We ran PET-OMAD-S (machine-learned potential) on hexagonal tungsten trisulphide [P6/mmm] and found that its volume is 27 Å³ per atom.

When AlTaO4 (C2/m) is measured, the volume is 11.73 Å³/atom (diffraction). We ran DFT (r2SCAN) on AlTaO4 [C2/m] and found that its volume is 12 Å³ per atom.

In experiments on LuCu2In (Fm-3m), the volume is 17.24 Å³/atom (diffraction). When Heusler LuCu2In [Fm-3m] is calculated with DFT (PBEsol), the volume is 17 Å³ per atom.

When orthorhombic hafnium titanate [P2$_1$2$_1$2] is calculated with PW91, the volume is 11 Å³ per atom.

We ran PET-OMat-S (machine-learned potential) on TiVO4 [Cmmm] (+1% biaxial strain in the (010) plane) and found that its volume is 11 Å³ per atom.

We ran PBE+D3(BJ) on CuAu-ordered AlGaN$_2$ and found that its volume is 11 Å³ per atom.

When tetragonal HgNi$_2$Si [P4/mmm] (under 8 GPa) is calculated with DFT (PBE), the volume is 13 Å³ per atom.

When hexagonal AsAuCa [P6$_3$/mmc] ((10$\bar{1}$0) in-plane biaxial strain of -1%) is calculated with vdW-DF-cx, the volume is 22 Å³ per atom.

When cubic GaMn [Pm$\bar{3}$m] is calculated with DFT (PBEsol), the volume is 12 Å³ per atom.

When Zn5S3Se2 [I-4m2] is calculated with PET-OMat-S (machine-learned potential), the volume is 22 Å³ per atom.

Experiment gives FH4N (P63mc) a volume of 10.17 Å³/atom (diffraction). We ran vdW-DF-cx on wurtzite FH$_4$N and found that its volume is 10 Å³ per atom.

When monoclinic CoNiPt$_2$ [P2/m] is calculated with SevenNet-l3i5 (machine-learned potential), the volume is 14 Å³ per atom.

When orthorhombic Al$_6$CoIr$_5$ [Cmmm] (+2% strain applied along the [100] axis) is calculated with DFT (PBE), the volume is 14 Å³ per atom.

When trigonal Ge$_7$Si [P3m1] is calculated with DFT (r2SCAN), the volume is 22 Å³ per atom.

When tetragonal GeSeSnTe [P4mm] is calculated with DFT (r2SCAN), the volume is 28 Å³ per atom.

When Hf3CrN4 [Pm-3m] is calculated with SevenNet-l3i5 (machine-learned potential), the volume is 11 Å³ per atom.